{"compound": "BeGeNa2SSe3", "space_group": "P1", "method": "r2SCAN", "remark": "doubtful: two programs disagree under PBEsol", "lattice parameter a [angstrom]": 6.295, "b [angstrom]": 6.325, "c-axis length [angstrom]": 6.436}
{"compound": "Cu2S3TeV", "space_group": "Cm", "method": "HSE06+D3(BJ)", "E_form [eV atom⁻¹]": -0.4}
{"compound": "PtRh", "space_group": "R-3m", "method": "HSE03", "calculated VBM–CBM gap [eV]": 0.0}
{"compound": "BrS2Sb2ScSe2", "space_group": "C2/m", "system": "uniaxial [010] strain of +2%", "method": "LDA", "atomic volume [Å3/atom]": 23}
{"compound": "GePdS4", "space_group": "P2/m", "system": "at 2 GPa", "method": "rVV10", "remark": "without LO-TO splitting", "top zone-centre optical mode [cm⁻¹]": 335}
{"compound": "GeWZr", "space_group": "P-62m", "method": "PET-OMAD-S (machine-learned potential)", "atomic volume [Å3/atom]": 17}
{"compound": "BeHg3SeTe3", "space_group": "R3m", "method": "PBEsol", "E_form [eV atom⁻¹]": -0.2}
{"compound": "Hg6SSe5", "space_group": "C2", "method": "MACE-MPA-0+D3(BJ) (machine-learned potential)", "B0 [GPa]": 30}
{"compound": "Al4BInP6", "space_group": "P3m1", "method": "GFN1-xTB (tight binding)", "lowest zone-center optical phonon frequency (negative if imaginary) [cm⁻¹]": 35.03}
{"compound": "CdHgMg2Se4", "space_group": "Pm", "system": "(100) biaxial strain, ε = +1.5%", "method": "DD-RSH-CAM", "calculated VBM–CBM gap [eV]": 2.3}
{"compound": "Ga2MgZr", "space_group": "P4/mmm", "method": "PBEsol", "B0 [GPa]": 93}
{"compound": "Fe2Mn2Al", "space_group": "R-3m", "method": "r2SCAN", "N(E) within ~0.2 eV of EF [states/eV per atom]": 0.535, "spin polarisation of the electronic states near the Fermi level [%]": -27.59, "largest single-site spin moment (m_max) [Bohr magnetons]": 3.466}
{"compound": "ZnO", "space_group": "F-43m", "method": "v2-sregTM", "calculated VBM–CBM gap [eV]": 0.7, "measured": "band gap 3.27 eV (zinc blende)"}
{"compound": "C2SSeTi4", "space_group": "P-6m2", "method": "PBEsol", "B0 [GPa]": 186}
{"compound": "cubic ZrO2", "space_group": "Fm-3m", "method": "PBEsol", "atomic volume [Å3/atom]": 11, "measured": "volume 11.34 Å³/atom (diffraction)"}
{"compound": "Cs2F4O2Os", "space_group": "C2/m", "method": "r2SCAN", "remark": "doubtful", "CBM effective mass [m₀]": 4.31}
{"compound": "CdGeAsSb", "space_group": "Cc", "system": "-1% biaxial strain in the (100) plane", "method": "HSE06", "calculated VBM–CBM gap [eV]": 0.4}
{"compound": "Bi2CdPb", "space_group": "I-42d", "method": "r2SCAN", "atomic volume [Å3/atom]": 40}
{"compound": "Ti2NiAl3", "space_group": "R-3m", "method": "HSE06", "atomic volume [Å3/atom]": 15}
{"compound": "B19 IrW", "space_group": "Pmma", "system": "(010) biaxial strain, ε = -2.25%", "method": "LDA", "N(E) within ~0.2 eV of EF [states/eV per atom]": 0.592, "mean Fermi speed [10⁵ m/s]": 5.923}
{"compound": "GeO4Ti", "space_group": "I41/a", "method": "DD-r²SCANH+SOC", "calculated VBM–CBM gap [eV]": 4.6}
{"compound": "tetragonal NbO4Y", "space_group": "I41/a", "system": "(001) biaxial strain, ε = +0.8%", "method": "PBEsol", "atomic volume [Å3/atom]": 12, "measured": "unstrained NbO4Y (C2/c): volume 12.22 Å³/atom (diffraction)"}
{"compound": "Au2CuSn", "space_group": "R3m", "system": "(10-10) biaxial strain, ε = -1%", "method": "r2SCAN", "remark": "doubtful", "E(ε) − E(0) [meV per atom]": 1.079}
{"compound": "HfSe4Sr2", "space_group": "I4/mmm", "method": "HSE06", "E_form [eV atom⁻¹]": -1.8}
{"compound": "Li2MgCdSb2", "space_group": "P-4m2", "method": "DD-r²SCANH", "calculated VBM–CBM gap [eV]": 1.8}
{"compound": "Mg2ScZn6", "space_group": "P6/mmm", "system": "on the lattice of Mg2TiZn6", "method": "BEEF-vdW", "N(E) within ~0.2 eV of EF [states/eV per atom]": 0.473}
{"compound": "Ge3S2Se2Sn", "space_group": "R3m", "system": "(0001) biaxial strain, ε = -1%", "method": "PBEsol", "strain perpendicular to the (0001) plane [%]": 1.165}
{"compound": "Al4As3Sb", "space_group": "Amm2", "method": "PBEsol", "harmonic average of the effective mass of holes over crystal directions [m₀]": 0.223, "Voigt–Reuss–Hill shear modulus [GPa]": 36.25, "VRH-averaged elastic modulus E [GPa]": 91.97, "isotropic Poisson ratio (VRH)": 0.269, "Vickers hardness (empirical model) [GPa]": 5.473}
{"compound": "CuGeZn", "space_group": "F-43m", "system": "at the lattice parameters of AuZnGe", "method": "vdW-DF3-opt1", "remark": "without LO-TO splitting", "top zone-centre optical mode [cm⁻¹]": 131}
{"compound": "K2PdS2", "space_group": "Cmc21", "method": "SevenNet-l3i5 (machine-learned potential)", "atomic volume [Å3/atom]": 26}
{"compound": "CuGaHg2Te4", "space_group": "Cm", "method": "PBEsol", "calculated VBM–CBM gap [eV]": 0.0}
{"compound": "FeTa5", "space_group": "P4/mmm", "system": "(100) biaxial strain, ε = -1.2%", "method": "PBEsol", "atomic volume [Å3/atom]": 16}